First-principles data

## CoNiB2 (space group Amm2), (010) surface, 5.7 Å film
r2SCAN results
calculated band gap: 0.00 eV

## In₅NP₂As₂ (space group R3m, No. 160), (11-20) slab, 8.3 Å thick layer
RPBE results
calculated band gap: 0.86 eV

## chalcopyrite MgSiN₂ (space group I-42d, No. 122), (110) slab, 8.1 Å thick layer
AM05 results
remark: doubtful
calculated band gap: 1.88 eV
expt.: bulk MgSiN2 (Pna21): band gap = 5.6 eV (X-ray emission and absorption)

## Li₃Zn₂SbO₆ (space group C2/m, No. 12), (010) slab, 4.6 Å thick layer
PBE0@PBE results
calculated band gap: 4.51 eV

## ordered Ga₀.₂Al₀.₈As₀.₆Sb₀.₄ (space group R3m, No. 160), (11-20) slab, 6.2 Å thick layer
PBEsol results
remark: doubtful: the gap is so narrow that the bands may be crossed or inverted
calculated band gap: 0.06 eV

## WSSe (space group R3m, No. 160), sheet, N = 3 layers
HSE06@PBE results
calculated band gap: 0.98 eV
expt.: WSSe (R3m): optical gap = 1.84 eV (film, 1 layer, photoluminescence band centre)

## AgAu2 (space group Immm), (010) surface, 8.2 Å film
PBE+D3(BJ) results
calculated band gap: 0.00 eV

## Al2O3 (space group R-3), (11-20) surface, 4.8 Å film
PBE0@PBE results
calculated band gap: 6.02 eV
expt.: bulk Al2O3 (α, R-3c): band gap = 8.8 eV (300 K)

## AlSb (space group F-43m), (110) surface, 6.5 Å film
TPSS results
calculated band gap: 0.00 eV
expt.: bulk AlSb (F-43m): band gap = 1.6 eV

## Zr₃Te₂S (space group R32, No. 155), (10-10) slab, 7.4 Å thick layer
HSE03 results
remark: doubtful: the step to a band edge, which was taken from another method's bands, may not hold here
calculated band gap: 0.24 eV

## NbWMo (space group P3m1, No. 156), (11-20) slab, 9.0 Å thick layer
r2SCAN results
calculated band gap: 0.00 eV

## HfSiO₄ (space group I4₁/amd, No. 141), (110) slab, 11.6 Å thick layer
r²SCAN+rVV10 results
calculated band gap: 5.12 eV
expt.: bulk HfSiO4 (amorphous): band gap = 6.0 eV

## PbSn3O8 (space group Cmmm), (010) surface, 6.9 Å film
revPBE+D3(BJ) results
calculated band gap: 0.53 eV

## ScGeSbTe₄ (space group R3m, No. 160)
rSCAN results
calculated band gap: 0.16 eV

## Zr₄CrN₅ (space group Immm, No. 71), (010) slab, 9.0 Å thick layer
HSE06 results
calculated band gap: 0.00 eV

## ordered Mg₀.₅Zn₀.₅O (space group P4/mmm, No. 123)
PBE results
calculated band gap: 1.49 eV
expt.: Mg0.5Zn0.5O (alloy): band gap = 4.5 eV (film)

## Au₂CuSn₃ (space group P-3m1, No. 164), (10-10) slab, 3.7 Å thick layer
r2SCAN results
calculated band gap: 0.00 eV

## BiSb₇Te₁₂ (space group R3m, No. 160), sheet, 1-layer-thick film
HSE03 results
calculated band gap: 0.98 eV

## CsGa₃ (space group I-4m2, No. 119)
HSE06@PBE results
calculated band gap: 0.28 eV

## BiAsN2F2 (space group C2/c), sheet, 2 layers
PBE+D3(BJ) results
calculated band gap: 2.28 eV

## ordered Cd₀.₅Zn₀.₅Te (space group P3m1, No. 156), (11-20) slab, 4.4 Å thick layer
PBE0@PBE results
calculated band gap: 3.90 eV

## ordered Cd₀.₅Hg₀.₅S₀.₅Se₀.₅ (space group R3m, No. 160), (11-20) slab, 6.5 Å thick layer
HSE06 results
calculated band gap: 1.94 eV

## ordered Ba₂Zr₀.₅Ti₀.₅SnO₆ (space group I4/mmm, No. 139)
HSE06 results
calculated band gap: 3.35 eV

## B2 IrAl, (110) slab, 12.7 Å thick layer
PBE results
calculated band gap: 0.00 eV

## MgZnF4 (space group Cmmm), (100) surface, 13.4 Å film
HSE06@PBE results
calculated band gap: 6.59 eV

## ordered Sn₀.₂₅Si₀.₂₅Ge₀.₅ (space group I-42d, No. 122), (110) slab, H-passivated thin film, t = 8.3 Å
LDA results
calculated band gap: 0.98 eV

## Li₄C₂PN₃ (space group Amm2, No. 38)
HSE06 results
calculated band gap: 3.00 eV

## NiAl₄ (space group I4/m, No. 87), (001) slab, 9.7 Å thick layer
PBE results
calculated band gap: 0.00 eV

## Mo4SSe4Te3 (space group Pm)
rev-vdW-DF2 results
calculated band gap: 0.64 eV

## TiSiO₄ (space group Pmc2₁, No. 26)
HSE06 results
calculated band gap: 5.45 eV

## SnS (space group Pnma, No. 62), (010) slab, 6.0 Å thick layer
PBEsol results
calculated band gap: 0.68 eV
expt.: bulk SnS (Pnma): band gap = 1.08 eV (300 K, optical absorption)

## TiMoN (space group I-4m2), (100) surface, 6.3 Å film
optB88-vdW results
calculated band gap: 0.00 eV